Computed values

Fe3Al3S4O4 (R3m) / PBE / density of states within about 0.4 eV of the Fermi energy: 0.440 states/eV per atom / spin polarization near E$_F$: -15.03 % / largest on-site spin moment: 3.082 μB
monoclinic MoAg intermetallic (P2$_1$/m) / r2SCAN / volume: 16.5 Å3/atom
vanadium diselenide, freestanding sheet / PET-OMat-S (machine-learned potential) (remark: without LO-TO splitting) / highest-frequency Γ mode without LO–TO splitting: 342 cm⁻¹
hexagonal ordered Ta$_{0.25}$Nb$_{0.75}$C (P$\bar{6}$m2), +1.6% biaxial strain in the (0001) plane / PBE / (0001) out-of-plane strain: -0.510 %
rhombohedral lead iron zirconium oxide (PbFe$_2$ZrO$_6$) (R3) / PBEsol / volume: 11.7 Å3/atom
cubic Li$_5$OSb (F$\bar{4}$3m), on the lattice of Li5BiO / PBE0@PBE / calculated lowest direct bandgap: 1.938 eV
bismuth sulfide, freestanding sheet, +2% biaxial strain in its plane / LDA / electron band mass: 0.21 mₑ
tetragonal ScHfCu$_2$ intermetallic (P4/mmm), +0.5% uniaxial strain along [100] / PBEsol / volume: 16.5 Å3/atom
monoclinic MnFeCo$_2$ intermetallic (P2/m), +2.4% biaxial strain in the (010) plane / PBEsol / longest center-to-vertex distance in the Fe coordination polyhedron: 2.489 Å / (010) out-of-plane strain: -1.766 %
tetragonal hafnium zirconium titanium nitride (Hf$_3$Zr$_3$TiN$_7$) (I4mm) / PBE / volume: 11.6 Å3/atom
rock-salt CdTe (Fm-3m) / PBEsol (remark: without LO-TO splitting) / highest-frequency Γ mode without LO–TO splitting: 85 cm⁻¹; vs expt.: CdTe (F-43m): highest zone-centre phonon 141 cm⁻¹ (Raman scattering)
trigonal zirconium indium sulfide (Zr$_2$InS$_3$) (P$\bar{3}$m1), at 0.5 GPa / PBE / lattice parameter along the a axis: 3.667 Å / c lattice constant: 11.24 Å / mass density: 4.989 g/cm^3 / mean NN distance: 2.716 Å / minimum first-shell coordination distance d$_{min}$ of In: 3.391 Å / longest center-to-vertex distance in the In coordination polyhedron: 3.667 Å
WNbCrN3 (Imm2) / PBEsol / calculated band gap: 0.00 eV
cubic perovskite potassium nickel trifluoride (Pm$\bar{3}$m) / r2SCAN (remark: not the ground state) / lowest optical phonon frequency at Γ (imaginary shown as negative): 139.6 cm⁻¹
hexagonal CoCu intermetallic (P$\bar{6}$m2) / MACE-MPA-0 (machine-learned potential) / Voigt–Reuss–Hill shear modulus: 59.21 GPa / VRH-averaged elastic modulus E: 158.4 GPa / stiffness matrix element C11: 278.5 GPa / stiffness matrix element C12: 175.1 GPa / stiffness matrix element C13: 74.32 GPa / stiffness matrix element C33: 273.1 GPa
CdZnCrO4 (P4322) / PBE+U / lattice parameter along the a axis: 6.281 Å / c lattice constant: 8.489 Å
orthorhombic CPbSnTa (Pmm2) / PW91 (remark: doubtful: it includes the strain energy of another functional's geometry) / ΔH$_f$: 0.55 eV per atom
ReTe2, sheet, on the lattice of WTe2 / CHGNet 0.3.0 (machine-learned potential) / lowest optical phonon frequency at Γ (imaginary shown as negative): 98.37 cm⁻¹
orthorhombic MgAl$_3$ intermetallic (Cmmm), +3% biaxial strain in the (001) plane / PBE+D4 / calculated band gap: 0.00 eV
tetragonal lead titanium manganese oxide (Pb$_2$TiMnO$_6$) (P4/mmm) / PBE / lattice parameter along the a axis: 3.935 Å / c lattice constant: 7.798 Å / mass density: 8.435 g/cm^3 / mean NN distance: 2.098 Å / minimum first-shell coordination distance d$_{min}$ of Mn: 1.897 Å / longest center-to-vertex distance in the Mn coordination polyhedron: 1.967 Å
orthorhombic FePtPd$_6$ intermetallic (Cmcm) / PBE / volume: 15.1 Å3/atom
cubic RhCo intermetallic (Pm$\bar{3}$m) / PBE (remark: doubtful) / density of states within about 0.2 eV of the Fermi energy: 1.454 states/eV per atom
monoclinic zinc thiogallate (C2) / PBE0 / calculated band gap: 4.24 eV
trigonal Cu$_3$Se$_2$Te (P3m1), +3% biaxial strain in the (0001) plane, other dimensions held / LDA / density of states within about 0.4 eV of the Fermi energy: 0.360 states/eV per atom